compound & space group & functional & result & experiment \\
\hline
tetragonal potassium gold fluoride KAuF$_{4}$ & I4/mcm, no. 140 & G0W0 with spin-orbit coupling & theoretical band gap 6.68 eV & - \\
Ba3NbAs3O & Pnma & r2SCAN+rVV10 & formation energy -1.69 eV per atom & - \\
orthorhombic ScTeCl & Pmmn, no. 59 & r2SCAN meta-GGA & electronic permittivity 6.98 & - \\
β-SnS & - & HSE06 hybrid DFT & theoretical band gap 0.50 eV & SnS (orthorhombic, Pnma): band gap = 1.08 eV \\
triclinic bismuth mercury beryllium fluoride BiHg$_{2}$BeF$_{7}$ & P1, no. 1 & HSE06 hybrid DFT & formation energy -2.27 eV per atom & - \\
orthorhombic radium mercury sulfide RaHgS$_{2}$ & Cmc2$_{1}$, no. 36 & vdW-DF-cx & magnetic moment 0.00 μB per atom & - \\
trigonal barium zinc chloride Ba$_{2}$ZnCl$_{6}$ & P$\bar{3}$, no. 147 & r2SCAN+rVV10 & volume 24.7 Å³ per atom & - \\
monoclinic strontium neodymium tantalum oxide Sr$_{2}$NdTaO$_{6}$ & P2$_{1}$/c, no. 14 & r2SCAN meta-GGA & density 6.70 g/cm³; energy above competing phases -7 meV/atom & - \\
trigonal tungsten oxide WO$_{3}$ & P31m, no. 157 & r2SCAN+U, at 0 K, by one route & spontaneous polarisation 48.0 μC/cm² & - \\
monoclinic PbTeO$_{3}$ & Cc, no. 9 & r2SCAN, static, by perturbation theory & powder's static d 3.62 pm/V; static d for like polarisations in the best direction 5.53 pm/V & - \\
tetragonal Zr$_{3}$GeO$_{8}$ & I$\bar{4}$2m, no. 121 & DFT (PBEsol) & formation energy -3.08 eV per atom & - \\
ZnGa2SiN4 & Pmn21 & r2SCAN meta-GGA & magnetic moment 0.00 μB per atom & - \\
LiAsF6 & R-3 & r2SCAN+rVV10 & density 3.70 g/cm³; energy above competing phases -141 meV/atom; cohesive energy 3.88 eV/atom & - \\
monoclinic calcium tin oxide Ca$_{2}$Sn$_{3}$O$_{8}$ & C2/m, no. 12 & Boltzmann equation in r2SCAN & share of the lattice thermal conductivity that is tunnelling between modes at 300 K by the Boltzmann equation in r2SCAN 3 %; mean lattice thermal conductivity in r2SCAN at 300 K 10.47 W/(m K); ratio of the best direction's lattice thermal conductivity to the worst's at 300 K by the Boltzmann equation in r2SCAN 1.75; lattice thermal conductivity in its worst direction at 300 K by the Boltzmann equation in r2SCAN 7.28 W/(m K); mean width of the phonons, as a share of their frequency, at 300 K by the Boltzmann equation in r2SCAN 1.3 % & - \\
N1 Sr2 Tl1 & Cmcm, No. 63 & r2SCAN+rVV10 & density 6.34 g/cm³; energy above competing phases -23 meV/atom; cohesive energy 3.41 eV/atom; states at Fermi level 0.41 per eV per atom & - \\
tetragonal potassium manganese arsenide KMn$_{4}$As$_{3}$ & P4/mmm, no. 123 & r2SCAN+rVV10 & density 4.67 g/cm³; energy above competing phases -26 meV/atom; cohesive energy 3.54 eV/atom & - \\
orthorhombic NbO$_{2}$I & Pnma, no. 62 & r2SCAN, of the electrons alone & birefringence 0.249; refractive index 2.479 & - \\
monoclinic lanthanum iron palladium oxide La$_{2}$FePdO$_{6}$ & C2/m, no. 12 & HSE06 hybrid DFT & theoretical least direct gap 1.88 eV & - \\
monoclinic LuKRb$_{2}$F$_{6}$ & - & r2SCAN meta-GGA & electronic permittivity 2.03 & - \\
hexagonal technetium ruthenium rhodium boride TcRu$_{2}$RhB$_{6}$ & P$\bar{6}$m2, no. 187 & r2SCAN meta-GGA & energy above competing phases 30 meV/atom; states at Fermi level 0.25 per eV per atom & - \\
tetragonal Th-Ir-Sn compound ThIrSn & P4/nmm, no. 129 & r2SCAN meta-GGA & volume 24.5 Å³ per atom & - \\
orthorhombic Ga$_{2}$AsSeBr & Pmn2$_{1}$, no. 31 & HSE06 hybrid DFT & theoretical band gap 2.26 eV & - \\
laitakarite (Bi$_{4}$Se$_{3}$) & - & r2SCAN+rVV10 & volume 30.6 Å³ per atom & volume = 30.08 Å³/atom (diffraction) \\
hexagonal radium strontium bromide Ra$_{2}$SrBr$_{6}$ & P$\bar{6}$2m, no. 189 & r2SCAN meta-GGA & electronic permittivity 3.48 & - \\